Calculated properties

AgC4NH3I in P-1 | r²SCAN+rVV10 | theoretical smallest direct gap 2.01 eV | theoretical electronic band gap Eg with SOC included 1.66 eV; vs experiment: optical gap = 2.92 eV (powder, diffuse reflectance)
LiMgInMo3O12 (0 0 1) surface in P-1, terminated by 3 O, with In beneath | r2SCAN meta-GGA | outward relaxation of surface O atoms relative to the slab center -0.02 Å